Simulation summary

Calculations on SnO (tin(II) oxide) (P6₃mc) with r²SCAN (remark: doubtful: it includes the strain energy of another functional's geometry) yield an energy relative to the Cmce structure of 411.6 meV/atom.
Calculations on the lanthanum yttrium oxide La₄Y₂O₉ (C2/m) with GGA-PBE yield a volume of 16 Å³ per atom.
Experiment gives Hg (solid, R-3m) a bulk modulus of 38.2 GPa (solid, below room temperature). Calculations on β-quicksilver with PET-MAD-S 1.6 (machine-learned potential) (remark: doubtful: it relaxed to a cell whose proportions differ from the given one's by over 8%) yield a bulk modulus of 20 GPa.
Experiment gives YTaO4 (M' monoclinic, P2/c) a formation enthalpy of -3.571 eV/atom (powder, 298 K, oxide melt solution calorimetry with literature oxide enthalpies). Calculations on YTaO₄ (yttrium orthotantalate) (P2₁) with MACE-MPA-0 (machine-learned potential) yield an energy of formation of -3.3 eV per atom.
With PET-MAD-S 1.6 (machine-learned potential), we obtain for the scandium indium gallium nitride Sc₂InGa₃N₆ (Amm2) an energy of formation of -0.8 eV per atom.
With GGA-PBEsol, we obtain for the thulium nickel arsenide TmNiAs (F-43m) a density of 9.341 g/cm³, a mean distance to the nearest neighbour of 2.595 Å, a lattice constant a of 5.992 Å and a mean distance from the As site to its 4 nearest neighbours of 2.595 Å.
With PET-MAD-S 1.6 (machine-learned potential), we obtain for LaYNi2O6 (P4/mmm) a volume of 11 Å³ per atom.
With r2SCAN+rVV10, we obtain for the indium gallium aluminum nitride InGaAlN₃ (Cm) (+1.2% isotropic strain within the (010) plane) a calculated smallest direct gap of 1.348 eV.
Calculations on the platinum nickel germanide PtNi₃Ge₄ (Cmmm) with GGA-PBEsol (remark: without LO-TO splitting) yield a top optical phonon of 215 cm⁻¹.
With RPBE, we obtain for the bismuth scandium aluminum oxide Bi₂ScAlO₆ (R3) (remark: doubtful: it includes the strain energy of another functional's geometry) an energy of formation of -2.0 eV per atom.
Calculations on NaSb₂NbO₆ (P4mm) with HSE06@PBE yield a calculated smallest direct gap of 2.279 eV.
With GGA-PBEsol, we obtain for β-moly disilicide (under uniaxial strain of +1.6% in the [1-100] direction) a mean transverse strain of -0.296 %.
Calculations on the manganese platinum nickel nitride Mn₆PtNiN₂ (P4/mmm) (+2.4% isotropic strain within the (001) plane) with RPBE yield a density of states within about 0.2 eV of the Fermi level of 1.260 states/eV per atom.
Calculations on the yttrium scandium gallium nitride Y₃Sc₄GaN₈ (Pmmm) (+2% strain along the [100] axis, no transverse cell relaxation) with GGA-PBEsol yield a mean distance to the nearest neighbour of 2.264 Å, a shortest distance from N to its first shell of neighbours of 2.217 Å and a longest distance from N to its first shell of neighbours of 2.395 Å.
Measurements on unstrained MgTiO3 (R-3) find a = 5.055, c = 13.899 Å (diffraction). Measurements on unstrained MgTiO3 (hexagonal, R-3) find a density of 4 g/cm³ (approximate). Calculations on geikielite (MgTiO3) (R-3) (-1% uniaxial strain along [11-20]) with GGA-PBEsol yield a lattice constant a of 5.053 Å, a lattice constant c of 13.88 Å, a density of 3.928 g/cm³, a mean distance to the nearest neighbour of 1.896 Å, a shortest distance from Mg to its first shell of neighbours of 2.036 Å and a longest distance from Mg to its first shell of neighbours of 2.160 Å.
With GGA-PBEsol, we obtain for TiTaNbCo9 (P4mm) (+0.8% biaxial strain in the (001) plane) a density of states within about 0.4 eV of the Fermi level of 1.169 states/eV per atom, an energy relative to the unstrained cell of 1.620 meV/atom and a mean in-plane stress, positive in tension of 2.990 GPa.